DFT results

* wurtzite CdTe: revPBE+D3(BJ) Voigt–Reuss–Hill shear modulus 9.91 GPa, Hill Young's modulus E$_{H}$ 27.67 GPa, C$_{11}$ 56.62 GPa, C$_{12}$ 40.93 GPa, C$_{13}$ 33.72 GPa [observed: CdTe (F-43m): shear modulus = 14 GPa (polycrystal, 298 K), Young's modulus = 35.9 GPa (ceramic, 298 K, hot pressed)]
* Mg$_{5}$O$_{7}$Zn$_{2}$ (Immm): SevenNet-l3i5 (machine-learned potential) bulk elastic modulus 151 GPa
* rock-salt SeSr: MS2 (remark: without LO-TO splitting) highest optical phonon frequency at Γ 137 cm⁻¹ [observed: zone-centre TO phonon = 141 cm⁻¹]
* CdS$_{2}$Zn (R3m): PET-OMat-S+D3(BJ) (machine-learned potential) mean atomic volume 22.2 Å³ per atom
* HfO$_{4}$Sn (Cmmm), (001) in-plane biaxial strain of +0.8%: PBEsol mean atomic volume 12.4 Å³ per atom
* Bi$_{4}$S$_{3}$Te$_{3}$ (R3m), [1-100] axis strained uniaxially by -1%: LDA (remark: doubtful: the gap is so narrow that the bands may be inverted) electron effective mass 0.26 m₀
* hcp Rb (P63/mmc): r2SCAN+D4 mean atomic volume 94.3 Å³ per atom [observed: Rb (Im-3m): volume = 87.10 Å³/atom (5 K, diffraction)]
* MoN$_{2}$Zr (P-3m1), biaxially strained by -4.5% in the (0001) plane, cell otherwise fixed: PBEsol electronic density of states near the Fermi level (within about 0.2 eV) 0.263 states/eV per atom
* S$_{2}$Sb$_{2}$SnTe$_{2}$, 2D slab, +0.5% in-plane biaxial strain: HSE06@PBE (remark: doubtful) E$_{vac}$ − E$_{CBM}$ 4.15 eV
* In (P6$_{3}$/mmc): r2SCAN electronic density of states near the Fermi level (within about 0.2 eV) 0.453 states/eV per atom, average band velocity magnitude at E$_{F}$ 12.04 10⁵ m/s
* Cl$_{4}$MnNa$_{2}$ (Pbam), [001] axis strained uniaxially by -1.5%: PBE mean atomic volume 23.1 Å³ per atom [observed: unstrained Cl4MnNa2 (Pbam): volume = 22.66 Å³/atom (diffraction)]
* CsKMgTe$_{2}$ (P-4m2): r2SCAN θ$_{D}$ from elastic constants 133.1 K
* beta-Ge$_{3}$N$_{4}$ (P6$_{3}$/m), [0001] axis strained by +1.6%, remaining dimensions unchanged: PBE elastic strain energy 3.773 meV atom⁻¹, σ (uniaxial, tension positive) 5.852 GPa
* CoCuIn (P6$_{3}$/mmc): MACE-MPA-0 (machine-learned potential) bulk elastic modulus 122 GPa
* As$_{2}$In$_{3}$P (P3m1): PBE+D3(BJ) formation energy per atom -0.19 eV atom⁻¹
* CGaGeV (P3m1), external pressure of 3 GPa: PBEsol mean atomic volume 14.8 Å³ per atom
* ReSTe (P63mc): LDA C$_{33}$ 81.90 GPa, C$_{44}$ 24.82 GPa
* BiSbSe$_{2}$Te (C2/m), [001] axis strained uniaxially by -2%: PBE+D3(BJ) maximum distance from Te to its first-shell neighbors 3.188 Å, average lateral strain 0.707 %
* Ru$_{3}$TaTi$_{2}$ (Cmmm): PET-OMAD-S (machine-learned potential) mean atomic volume 14.6 Å³ per atom
* CaH$_{4}$Pb (P-6m2): PET-MAD-S 1.6 (machine-learned potential) (remark: doubtful: it relaxed to a cell whose proportions differ from the given one's by over 8%) mean atomic volume 12.0 Å³ per atom
* Cu$_{5}$Pt (C2/m), [001] axis strained uniaxially by -0.5%: LDA electronic density of states near the Fermi level (within about 0.2 eV) 0.321 states/eV per atom
* orthorhombic BaCl$_{2}$, (100) in-plane biaxial strain of -0.75%: PBEsol mean atomic volume 28.2 Å³ per atom [observed: unstrained BaCl2 (Pnma): volume = 29.24 Å³/atom (diffraction)]
* AlInN$_{4}$Sc$_{2}$ (Cm): B3LYP calculated direct band gap 3.098 eV
* α-Zr (P63/mmc): PBEsol min. optical phonon freq. at Γ (imag. as negative) 62.42 cm⁻¹